Sc4InGaN6 (Pm) was studied in r2SCAN meta-GGA (remark: doubtful: it includes the strain energy of another functional's geometry), where its formation energy per atom equals -1.43 eV/atom.

Within rev-vdW-DF2, WMoTe4 (P-6m2) is found to have a lowest zone-center optical phonon frequency (negative if imaginary) of 23.85 cm-1.

Within GLLB-SC, In2Ga5AlN8 (Cm) (+1.5% biaxial strain in the (100) plane) is found to have a calculated electronic band gap of 2.22 eV.

Within DFT-LDA, K3BiCl6 (Fm-3m) is found to have a directional harmonic mean hole mass ⟨1/m_h*⟩⁻¹ of 1.454 m_0.

Within DFT (PBEsol), LaFeO3 (P-3m1) is found to have a theoretical density of 6.275 g/cc, a mean distance to the closest neighbouring atom of 2.172 Å, a length of lattice vector a of 3.690 Å, a unit-cell parameter c of 10.89 Å and an average Fe-site bond length (4 nearest neighbors) of 2.099 Å. When LaFeO3 (orthorhombic perovskite, Pbnm, Pnma) is measured, the density is 6.705 g/cm³ (powder, XRD Rietveld refinement).

Within HSE06+D3(BJ), magnesium tin nitride (P3m1) (on the lattice of MgGeN2) is found to have a calculated electronic band gap of 1.51 eV. In the lab, unstrained MgSnN2 (alloy, Fm-3m) shows a band gap of 2.3 eV.

Ga3P2As (Cc) (-3% biaxial strain in the (001) plane, other dimensions held) was studied in DFT-LDA, where its calculated electronic band gap equals 1.15 eV.

ZrHfN2 (P-6m2) was studied in DFT (PBE), where its density of states within about 0.2 eV of the Fermi energy equals 0.272 states/eV per atom.

Within DFT (PBEsol), AuLiSe (P4/mmm) is found to have a theoretical density of 7.014 g/cc, a mean distance to the closest neighbouring atom of 2.492 Å, a length of lattice vector a of 3.716 Å, a unit-cell parameter c of 4.850 Å and an average Au-site bond length (2 nearest neighbors) of 2.425 Å.

ordered Hf0.75Ti0.25N (Pm-3m) (+1% uniaxial strain along [111]) was studied in DFT (PBE), where its atomic volume equals 11.4 Å^3/atom.

cobalt aluminide (P213) (+1% uniaxial strain along [001]) was studied in SevenNet-l3i5 (machine-learned potential), where its strain energy equals 0.703 meV per atom and its σ_uniaxial (tensile > 0) equals 1.827 GPa.

A 2D slab of CdPSe3 was studied in r2SCAN meta-GGA (remark: doubtful), where its calculated minimum direct band gap equals 2.180 eV.

barium oxide (P63/mmc) was studied in GW (G0W0@PBE), where its calculated minimum direct band gap equals 3.275 eV. As measured, BaO (NaCl type, Fm-3m) has a smallest direct gap of 3.98 eV (single crystal, 2 K, direct gap at X point).

Within r2SCAN meta-GGA, Mg4As2O9 (P-3) (at 4 GPa) is found to have a m_e* of 0.40 m_0.

sodium orthostannate (P-1) (-4.5% uniaxial strain along [001]) was studied in DFT (PBEsol), where its distance from Na to its farthest first-shell neighbor equals 2.661 Å and its strain averaged over the two transverse directions equals 1.491 %.

Within vdW-DF, AgO4I (I-42m) (-2% biaxial strain in the (001) plane) is found to have an atomic volume of 17.4 Å^3/atom. In the lab, unstrained AgO4I (I41/a) shows a volume of 14.51 Å³/atom (diffraction).

Within PBE+U, CaEuHg (Pnma) is found to have a net magnetic moment μ of 2.56 μB per atom.

Sc2InN3 (I4/mmm) was studied in PET-OMat-S (machine-learned potential), where its lowest zone-center optical phonon frequency (negative if imaginary) equals 130.8 cm-1.

Within SCAN, a 2D slab of ordered InTe0.5Se0.5 (+3% biaxial strain in its plane) is found to have a calculated minimum direct band gap of 1.374 eV.

Within HSE06 hybrid DFT, a 2D slab of gallium telluride (+0.75% biaxial strain in its plane) is found to have a conduction band minimum below the vacuum level of 3.48 eV.

A 2D slab of antimony telluride was studied in r2SCAN+D4 (remark: doubtful), where its directional harmonic mean hole mass ⟨1/m_h*⟩⁻¹ equals 0.474 m_0.

Within DFT (PBEsol), SnGe2S3 (P4/mmm) is found to have an atomic volume of 20.7 Å^3/atom.

Within DFT (PBE), LuScSi2O7 (C2) is found to have a calculated minimum direct band gap of 4.907 eV.

IrPt (R-3m) was studied in vdW-DF-C09, where its density of states within about 0.2 eV of the Fermi energy equals 1.331 states/eV per atom and its average electron speed at the Fermi level equals 4.851 10⁵ m/s.

Within PBE+D3, InGaSeTe (P-6m2) is found to have a formation energy per atom of -0.46 eV/atom.

ordered Sn0.5Si0.5O2 (Cmmm) (+2.4% biaxial strain in the (010) plane, other dimensions held) was studied in DFT (PBEsol), where its lowest zone-center optical phonon frequency (negative if imaginary) equals 168.8 cm-1.

Within DFT (PBE), InSc2AlN4 (P-4m2) (-1.5% uniaxial strain along [100]) is found to have a m_e* of 0.31 m_0.

beta-tridymite silica (P63/mmc) was studied in CHGNet 0.3.0+D3(BJ) (machine-learned potential), where its atomic volume equals 17.2 Å^3/atom. In the lab, it shows a volume of 15.23 Å³/atom (diffraction).

ordered ZnSe0.5Te0.5 (R3m) (+2% uniaxial strain along [0001]) was studied in r2SCAN meta-GGA, where its strain energy equals 2.755 meV per atom and its σ_uniaxial (tensile > 0) equals 1.829 GPa.

potassium chromium disulfide (R-3m) was studied in PW91+U, where its largest local spin magnetic moment μ_spin equals 3.009 μ_B. When it is measured, the ordered moment is 3.04 μB (powder, for Cr, neutron diffraction).

InB5N6 (P-6m2) was studied in DFT-LDA (remark: doubtful), where its density of states within about 0.4 eV of the Fermi energy equals 0.070 states/eV per atom.

Al2NP (P-6m2) was studied in rVV10, where its lowest zone-center optical phonon frequency (negative if imaginary) equals -285.3 cm-1.